Q: What does SevenNet-0 (machine-learned potential) give for B2NP (I-42d)?
A: The elastic modulus C44 is 91.42 GPa, the isotropic Poisson ratio (VRH) is 0.292, the Vickers hardness predicted by an empirical model is 12.34 GPa, the polycrystalline longitudinal sound velocity is 9.206 km s⁻¹, the transverse acoustic velocity v_T in polycrystalline form is 4.986 km s⁻¹ and the Debye temperature Θ_D from the average sound velocity is 814.6 K.

Q: What does PBEsol give for L12 PtCu3 (-1.2% uniaxial deformation along [001]) (remark: without LO-TO splitting)?
A: The maximum zone-center phonon frequency (no LO-TO splitting) is 243 1/cm.

Q: What does LDA give for chalcopyrite ZnSnP2 (I-42d)?
A: The mean atomic volume is 22.0 Å3/atom.

Q: What does PET-OMAD-S (machine-learned potential) give for NaCl-type KH?
A: The modulus of rigidity (Hill average) is 10.78 GPa, the modulus of elasticity (Hill average) is 25.75 GPa, the elastic modulus C11 is 30.97 GPa, the elastic modulus C12 is 5.63 GPa, the elastic modulus C44 is 9.67 GPa and the highest zone-center phonon frequency of the computed cell is 756.3 1/cm.

Measurements on Cu (Fm-3m) find a volume of 11.50 Å³/atom (diffraction).
Task: estimate the PBEsol result for Cu.
Answer: mean atomic volume 11.3 Å3/atom

Experimentally, unstrained ZnS (F-43m) has a volume of 20.51 Å³/atom (diffraction).
Task: estimate the Stillinger-Weber (force field) result for zinc-blende ZnS (F-43m) (+3% uniaxial strain along [001]).
Answer: mean atomic volume 19.9 Å3/atom

Q: What does rigid-ion Morse (force field) give for MgZn3O4 (Pm-3m)?
A: The mixing energy relative to MgO and ZnO in the Fm-3m structure is 2.578 meV per atom.

Q: What does PBEsol give for TiSiC2 (R3m) ((0001) biaxial strain, ε = +1.5%)?
A: The modulus of rigidity (Hill average) is 70.96 GPa, the modulus of elasticity (Hill average) is 187.4 GPa, the elastic modulus C11 is 322.1 GPa, the elastic modulus C12 is 95.78 GPa and the elastic modulus C13 is 96.05 GPa.

Task: estimate the r²SCAN result for IrCuGa2 (P4/mmm).
Answer: mean atomic volume 13.5 Å3/atom

Task: estimate the r²SCAN result for ZrWC2 (P-6m2).
Answer: ρλ along the c-axis 16.74 10⁻¹⁶ Ω m²

Q: What does HSE06@PBE give for MgCN2 (R-3m) ((0001) in-plane biaxial strain of +2.4%, no out-of-plane cell relaxation)?
A: The calculated energy band gap is 5.19 eV.

Task: estimate the PBE+D3(BJ) result for dhcp Ag (initial space group P63/mmc).
Answer: DOS within ~0.2 eV of E_F 0.270 states/eV per atom and total energy with respect to the face-centered cubic phase 3.56 meV per atom